Within HSE06 hybrid DFT, InTe [C2/m] is found to have a calculated minimum direct band gap of 1.38 eV and a bandgap calculated with spin–orbit coupling (SOC) of 1.28 eV. Experiment gives InTe (I4/mcm) a band gap of 0.22 eV (polycrystal, optical absorption). Experiment gives InTe (tetragonal TlSe-type, I4/mcm) a band gap of 0.4 eV (77 K, scanning tunnelling spectroscopy). K2Pb2O3 [I213] was studied in HSE06 hybrid DFT, where its calculated minimum direct band gap equals 2.44 eV. Within HSE06 hybrid DFT, Cd₂SiS₄ [#62] is found to have a calculated minimum direct band gap of 2.79 eV. RbSbS₃ [#4] was studied in HSE06 hybrid DFT, where its calculated minimum direct band gap equals 2.53 eV and its bandgap calculated with spin–orbit coupling (SOC) equals 2.44 eV. MgGe(BO₃)₂ [#148] was studied in HSE06 hybrid DFT, where its calculated minimum direct band gap equals 6.75 eV and its bandgap calculated with spin–orbit coupling (SOC) equals 6.59 eV. rubidium tantalate [#221] was studied in r2SCAN meta-GGA, where its calculated minimum direct band gap equals 2.99 eV and its bandgap calculated with spin–orbit coupling (SOC) equals 2.36 eV. Within HSE06 hybrid DFT, HgMnTe2 [P-4m2] is found to have a calculated minimum direct band gap of 1.53 eV and a bandgap calculated with spin–orbit coupling (SOC) of 1.36 eV. K₂PaTaO₆ [#225] was studied in HSE06 hybrid DFT, where its calculated minimum direct band gap equals 4.90 eV and its bandgap calculated with spin–orbit coupling (SOC) equals 4.74 eV. Within r2SCAN meta-GGA, ZrTi₂O₆ [#60] is found to have a calculated minimum direct band gap of 3.61 eV. Within HSE06 hybrid DFT, CsLa₂SbS₂ [#164] is found to have a calculated minimum direct band gap of 1.61 eV and a bandgap calculated with spin–orbit coupling (SOC) of 0.81 eV. Within HSE06 hybrid DFT, RbAgIn₂O₄ [#164] is found to have a calculated minimum direct band gap of 3.13 eV and a bandgap calculated with spin–orbit coupling (SOC) of 2.17 eV. BiP₅ [#146] was studied in HSE06 hybrid DFT, where its calculated minimum direct band gap equals 1.93 eV and its bandgap calculated with spin–orbit coupling (SOC) equals 1.64 eV.